Experiment gives CoAs3 (Im-3) a band gap of 0.25 eV (skutterudite, approximate). Within HSE06 with spin-orbit coupling, skutterudite CoAs3 (Im-3) (on the r2SCAN structure) is found to have a calculated electronic band gap of 0.57 eV.

As measured, Sn7Ru3 (Im-3m) has a volume of 20.46 Å³/atom (293 K, diffraction). Within AM05, Sn7Ru3 (Im-3m) is found to have an average volume per atom of 20.3 A^3/atom.

Measurements on EuO (Fm-3m) find a formation enthalpy of -592 kJ/mol (298 K). Within HSEsol, EuO (Fm-3m) is found to have a formation energy of -2.86 eV atom⁻¹.

Within B3LYP, D022 Al3V is found to have an average volume per atom of 14.7 A^3/atom.

Within PBE+D3, half-Heusler PdErSb is found to have an average volume per atom of 22.7 A^3/atom.

beryllonite (BeNaPO4) was studied in r2SCAN+rVV10, where its lattice parameter a equals 8.082 Å, its b-axis length equals 7.742 Å, its c equals 16.251 Å and its angle β between lattice vectors a and c equals 119.78 degrees.

rutile-type ZnF2 was studied in r2SCAN+D3 (remark: the highest of several in any direction), where its ω_LO(Γ) equals 513 cm-1.

Experiment gives SnCdAs2 (I-42d) a transverse speed of sound of 2.06 km/s and a Debye temperature of 223 K (from elastic constants). chalcopyrite SnCdAs2 was studied in vdW-DF-cx, where its longitudinal acoustic velocity (v_L) equals 3.86 km s⁻¹, its shear sound velocity equals 2.02 km s⁻¹ and its θ_D equals 219 K.

Within PBE0, SrMgF4 (P21) (on the r2SCAN structure) is found to have a calculated electronic band gap of 9.86 eV.

Measurements on OsSi (P213) find a formation enthalpy of -0.338 eV/atom (298 K). FeSi-type OsSi (P213) was studied in HSE06+D3, where its formation energy equals -0.61 eV atom⁻¹.

In experiments on Be2SiO4 (R-3), the bulk modulus is 212.8 GPa (isotropic average of measured elastic constants). Within r²SCAN, Be2SiO4 (R-3) is found to have a bulk modulus of 187 GPa.

In experiments on U3Si (I4/mcm), the formation enthalpy is -22 kcal/mol (298 K). Within GGA-PBEsol, U3Si (I4/mcm) is found to have a formation energy of -0.25 eV atom⁻¹.

Within vdW-DF3-opt2, Be4Si2O9H2 (Cmc21) is found to have a c33 of 226 GPa, a c44 of 91.9 GPa and a c66 of 61.0 GPa.

chalcopyrite MgSiP2 (I-42d) was studied in PBE0, where its formation energy equals -0.51 eV atom⁻¹.

As measured, HgSe (F-43m) has a zone-centre TO phonon of 130 cm⁻¹ (zinc blende, 298 K, resonance Raman scattering). zinc-blende HgSe (F-43m) was studied in HSEsol, where its transverse optical phonon frequency at the Γ point equals 128 cm-1.

Ti3SiC2 MAX phase was studied in BEEF-vdW, where its formation energy equals -0.81 eV atom⁻¹.

Experiment gives W2LuKO8 (C2/c) a volume of 12.85 Å³/atom (293 K, diffraction). monoclinic W2LuKO8 was studied in vdW-DF2, where its average volume per atom equals 13.9 A^3/atom.

Experimentally, GaTlTe2 (I4/mcm) has a volume of 30.48 Å³/atom (diffraction). GaTlTe2 (I4/mcm) was studied in rev-vdW-DF2, where its average volume per atom equals 30.9 A^3/atom.

clinopyroxene CrLiGe2O6 (P21/c) was studied in BEEF-vdW, where its shear modulus (isotropic average) equals 54.6 GPa, its E_iso equals 137 GPa, its ν (polycrystalline) equals 0.253, its c11 equals 175 GPa, its c12 equals 76.3 GPa and its c13 equals 61.7 GPa.

In the lab, Ga5Y3O12 (Ia-3d) shows a volume of 11.55 Å³/atom (diffraction). Within GGA-PBEsol, yttrium gallium garnet (Ga5Y3O12) is found to have an average volume per atom of 11.6 A^3/atom.

Experimentally, ReB2 (P63/mmc) has a bulk modulus of 360 GPa (hexagonal ReB2, synchrotron powder XRD in diamond anvil cell). hexagonal ReB2 was studied in LDA, where its bulk modulus equals 369 GPa.

AlB2-type HfB2 (P6/mmm) was studied in r2SCAN0, where its c33 equals 490 GPa, its c44 equals 290 GPa and its c66 equals 302 GPa.

When V6O13 (C2/m) is measured, a = 11.922, b = 3.68, c = 10.138 Å (on the paper's own axes). Within AM05, V6O13 (C2/m) is found to have a lattice parameter a of 11.777 Å, a b-axis length of 3.660 Å, a c of 10.066 Å and an angle β between lattice vectors a and c of 100.75 degrees.

Experiment gives Na2Te (Fm-3m) a formation enthalpy of -1.214 eV/atom (298 K). antifluorite Na2Te was studied in HSE, where its formation energy equals -1.06 eV atom⁻¹.